As measured, PbO (red, II, P4/nmm) has a formation enthalpy of -52.4 kcal/mol. According to r2SCAN+rVV10, PbO (lead monoxide) (F-43m, no. 216) has a formation energy per atom of -1.00 eV atom⁻¹.

According to HSE06, Zr2Pt2Te3Se5 (Pm) (+0.8% uniaxial strain along [010]) has a density of electronic states g(E) within roughly 0.4 eV on either side of the Fermi level of 0.106 states/eV per atom.

According to PET-MAD-S 1.6 (machine-learned potential), Pd2CuSn (Pmmm) has a formation energy per atom of -0.33 eV atom⁻¹.

At the PBEsol level, HgMgZr (P4/nmm, no. 129) shows a formation energy per atom of -0.23 eV atom⁻¹.

According to rVV10, Kr (krypton) (P6₃/mmc, no. 194) (at 1.5 GPa) has a cell volume per atom of 36.1 A^3/atom.

At the LDA level, Sr2IrO4 (I4/mmm) (at 15 GPa) shows a density of electronic states g(E) within roughly 0.2 eV on either side of the Fermi level of 0.436 states/eV per atom.

According to HSE06, CoPdAs (P4/nmm) has a density of electronic states g(E) within roughly 0.2 eV on either side of the Fermi level of 0.146 states/eV per atom.

According to LDA, TiN (titanium mononitride) (P-6m2, no. 187) has a density of electronic states g(E) within roughly 0.2 eV on either side of the Fermi level of 0.949 states/eV per atom, a Fermi velocity averaged over the Fermi surface of 2.361 10⁵ m/s and a largest on-site spin moment of 0.000 μB.

When ZrSiO4 (I41/amd) is measured, the bulk modulus is 227 GPa (zircon, single crystal, 298 K, assumed K' of 6.5; data considered anomalous, high-pressure X-ray diffraction). At the SevenNet-0 (machine-learned potential) level, ZrSiO4 (I41/amd) shows an incompressibility of 202 GPa.

At the PBEsol level, CuSiF₆ (cupric hexafluorosilicate) (R-3, no. 148) shows a calculated energy gap of 0.00 eV.

According to HSE06, AsIrTe (Pca2₁, no. 29) (-1.5% uniaxial strain along [010]) has a cell volume per atom of 19.4 A^3/atom.

According to PBEsol, Cd₄HgS₄Te (Imm2, no. 44) has a polycrystalline shear modulus in the Voigt-Reuss-Hill approximation of 16.00 GPa, a modulus of elasticity (Hill average) of 43.85 GPa, a Voigt-Reuss-Hill Poisson ratio ν_VRH of 0.370, an aggregate compressional wave velocity V_P of 3.711 km/s and a transverse wave speed c_T in a polycrystalline solid of 1.684 km/s.

Experiment gives C5H5Br5 (P21/c) at ambient pressure a volume of 16.50 Å³/atom (150 K, diffraction). According to r2SCAN+D3(BJ), C₅H₅Br₅ (P2₁/c, no. 14) (at 2 GPa) has a cell volume per atom of 14.6 A^3/atom.

At the r2SCAN+rVV10 level, Cs₂NiRhS₄ (P2/c, no. 13) (-1% uniaxial strain along [010]) shows a magnetic moment of 0.12 μB/atom.

At the LDA level, C₆H₄ClNO₂ (P-1, no. 2) (at 1.5 GPa) shows a hole conductivity effective mass (directional harmonic mean) of 1.969 m₀.

At the BEEF-vdW level, Ga₄Ir₂Mn (R-3m, no. 166) shows a magnetic moment of 0.47 μB/atom.

According to HSE06, Cd₂Hg₂MgSe₅ (R3m, no. 160) has a calculated density of 6.053 g/cc, an average nearest-neighbor distance ⟨d_NN⟩ of 2.640 Å, a lattice parameter along the a axis of 4.334 Å, a c-axis lattice parameter of 52.87 Å and a mean distance between the selenium site and the 4 closest atoms of 2.651 Å.

According to HSE12s, Ga₂SSb₂Se₅ (P-3m1, no. 164) has a density of electronic states g(E) within roughly 0.2 eV on either side of the Fermi level of 0.101 states/eV per atom.

At the SevenNet-l3i5 (machine-learned potential) level, SrCaLu4O8 (Amm2) shows a min. optical phonon freq. at Γ (imag. as negative) of 38.52 cm-1.

At the PET-OMat-S+D3(BJ) (machine-learned potential) level, C₁₈H₄Br₄N₄S₄ (P-1, no. 2) shows an incompressibility of 15 GPa.

According to r2SCAN+D3(BJ), Ti2Pt2S6TeSe (P1) has a formation energy per atom of -0.95 eV atom⁻¹.

According to HSE06, Pb4Cd2Te5Se (C2/m) (-1% biaxial strain in the (001) plane) has a calculated energy gap of 0.35 eV.

According to r2SCAN, Ge₁₂SiSn (R3m, no. 160) has a formation energy per atom of 0.03 eV atom⁻¹.

At the vdW-DF2 level, Al₅Co₂Hf (I4/mmm, no. 139) shows a calculated energy gap of 0.00 eV.